Task: estimate the GGA-PBE result for RuNbO4 (Cmmm) (10 GPa).
Answer: longest distance from O to its first shell of neighbours 2.008 Å and change in volume -4.385 %

Task: estimate the GGA-PBEsol result for Bi2O2S (I4/mmm) (remark: without LO-TO splitting).
Answer: highest zone-center phonon 455 cm-1

Task: estimate the WC result for Mg4SeTe3 (P3m1).
Answer: computed band gap 1.86 eV

Task: estimate the DFT-LDA result for tetragonal CsO2 (I4/mmm) (+1% (001) biaxial strain).
Answer: lowest optical phonon at the zone centre (negative if imaginary) 142.5 cm⁻¹

Task: estimate the MS2 result for Sr2ZrRuO6 (I4/m).
Answer: magnetic moment 0.20 μB/atom

Q: What does revPBE+D3(BJ) give for KHgBr3 (R3c) (remark: doubtful: it includes the strain energy of another functional's geometry)?
A: The formation energy is -1.19 eV/atom.
Measurements on KHgBr3 (phase not stated) find a formation enthalpy of -550.2 kJ/mol.

Q: What does DFT-LDA give for ZrVN2 (Pmmn)?
A: The density of states within about 0.2 eV of the Fermi level is 0.615 states/eV per atom and the largest spin moment on one atom is 0.000 μB.

Q: What does GGA-PBE give for ZnSiO3 (Ibam) (-0.75% (001) biaxial strain)?
A: The volume is 14.3 Å³/atom.
In the lab, unstrained ZnSiO3 (C2/c) shows a volume of 11.05 Å³/atom (diffraction).

Task: estimate the MACE-MPA-0 (machine-learned potential) result for PtNiAl3 (P3m1) (+1% (0001) biaxial strain).
Answer: energy relative to the unstrained cell 2.405 meV/atom and mean in-plane stress, positive in tension 2.532 GPa

Q: What does r²SCAN give for Mg2Cd3Sn3O8 (C2)?
A: The volume is 14.8 Å³/atom.

Task: estimate the GFN1-xTB (tight binding) result for Si2CGe (R3m) (+3% uniaxial deformation along [0001], cell otherwise fixed).
Answer: density of states at the Fermi level 0.141 states/eV per atom, energy relative to the unstrained cell 11.53 meV/atom and uniaxial stress, positive in tension 7.144 GPa

Task: estimate the B3PW91 result for LiCuBr2 (P-4m2) (-1.5% biaxial strain in the (001) plane).
Answer: computed band gap 3.09 eV

Q: What does MACE-MPA-0 (machine-learned potential) give for NaGa4 (I4/mmm) (ε_biax = -3.6% in the (001) plane, all other strains zero) (remark: without LO-TO splitting)?
A: The highest zone-center phonon is 245 cm-1.

Q: What does r²SCAN give for InGaP2 (Cm)?
A: The electron effective mass is 0.11 m_e.
In experiments on InGaP2 (alloy, F-43m), the electron mass is 0.092 m_e (film, optically detected cyclotron resonance).

Task: estimate the GFN1-xTB (tight binding) result for B20 CoSi (P213).
Answer: shear modulus (Hill average) 73.94 GPa, Young's modulus (Hill average) 196.8 GPa, elastic constant C11 315.9 GPa, elastic constant C12 133.8 GPa and elastic constant C44 64.30 GPa
Experimentally, it has a C11 of 345.3 GPa (single crystal, 300 K), a C12 of 131.3 GPa (single crystal, 300 K) and a C44 of 115.9 GPa (single crystal, 300 K).

Task: estimate the MACE-MPA-0 (machine-learned potential) result for AsGa3N2Sb2 (Cm).
Answer: shear modulus (Hill average) 10.04 GPa, Young's modulus (Hill average) 27.60 GPa, Poisson's ratio (Hill average) 0.375, longitudinal speed of sound in a polycrystal 2.942 km/s, transverse speed of sound in a polycrystal 1.316 km/s and elastic Debye temperature 163.1 K

Task: estimate the DFT-LDA result for MoO2Br2 (Cc) (+4.5% shear strain between [001] and [010]).
Answer: hole mass (harmonic mean over directions) 0.841 m_e, energy relative to the unstrained cell 3.836 meV/atom and shear stress 1.295 GPa

Task: estimate the PET-OMat-S (machine-learned potential) result for HfNbO4 (P-4m2) (+1% [001] uniaxial strain).
Answer: energy relative to the unstrained cell 0.759 meV/atom and uniaxial stress, positive in tension 2.163 GPa

Task: estimate the PW91 result for Cd2ZnTe3 (Imm2) (-1% biaxial strain in the (010) plane).
Answer: hole mass (harmonic mean over directions) 0.172 m_e

Task: estimate the HSEsol result for InB2N3 (C2/m).
Answer: computed smallest direct gap 1.149 eV

Q: What does GGA-PBEsol give for LaScInN3 (Imm2) (in the YScInN3 lattice) (remark: doubtful)?
A: The static dielectric constant is 89.1.

Q: What does GGA-PBE give for a nanosheet of MoReS4 (biaxial strain ε∥ = -1.5%)?
A: The density of states within about 0.2 eV of the Fermi level is 0.462 states/eV per atom, the energy relative to the unstrained cell is 3.957 meV/atom and the mean in-plane stress, positive in tension is -1.736 N/m.

Q: What does GGA-PBE give for PtNiSi2 (Pmn2_1) (+1.5% [010] uniaxial strain)?
A: The lattice constant a is 3.476 Å, the lattice constant b is 5.491 Å, the lattice constant c is 5.848 Å, the density is 9.222 g/cm³, the mean distance to the nearest neighbour is 2.369 Å and the shortest distance from Ni to its first shell of neighbours is 2.367 Å.

Task: estimate the GGA-PBE result for BAs (F-43m) (in the BP lattice).
Answer: hole mass (harmonic mean over directions) 0.233 m_e

Q: What does RPBE give for α-V2O5 (Pmmn)?
A: The electron effective mass is 2.73 m_e.

Q: What does GGA-PBE give for tetrataenite (NiFe) (-0.75% [001] uniaxial strain)?
A: The density of states within about 0.2 eV of the Fermi level is 0.639 states/eV per atom, the mean Fermi velocity is 4.623 10⁵ m/s, the spin polarisation near the Fermi level is -47.33 %, the largest spin moment on one atom is 2.654 μB, the energy relative to the unstrained cell is 0.425 meV/atom and the uniaxial stress, positive in tension is -1.503 GPa.
As measured, unstrained NiFe (alloy, Fm-3m) has an ordered moment of 2.6 μB (for Fe, neutron diffuse scattering).

Task: estimate the mBJ result for Sn3SO6 (P2_1/m) (remark: doubtful).
Answer: electron effective mass 3.01 m_e

Q: What does GGA-PBEsol give for CaCd2P2 (P-3m1) (at 3 GPa)?
A: The volume is 20.8 Å³/atom.
In the lab, CaCd2P2 (P-3m1) at ambient pressure shows a volume of 22.28 Å³/atom (diffraction).

Q: What does GGA-PBEsol give for Sn2GeSiO8 (Pm)?
A: The shortest distance from Si to its first shell of neighbours is 1.759 Å and the longest distance from Si to its first shell of neighbours is 1.905 Å.

Q: What does PBEsol+D3(BJ) give for cubic antiperovskite Sr3NBi?
A: The longitudinal speed of sound in a polycrystal is 4.270 km/s, the transverse speed of sound in a polycrystal is 2.679 km/s and the elastic Debye temperature is 293.9 K.

Task: estimate the PET-MAD-S 1.6 (machine-learned potential) result for 21R-SiC (+1.5% [1-100] uniaxial strain).
Answer: energy relative to the unstrained cell 3.059 meV/atom and uniaxial stress, positive in tension 6.301 GPa

Task: estimate the Tersoff (force field) result for Ge3Si7 (Imm2) (remark: without LO-TO splitting).
Answer: highest zone-center phonon 525 cm-1
In the lab, Ge3Si7 (alloy, Fd-3m) shows a highest zone-centre phonon of 499 cm⁻¹ (film, Raman).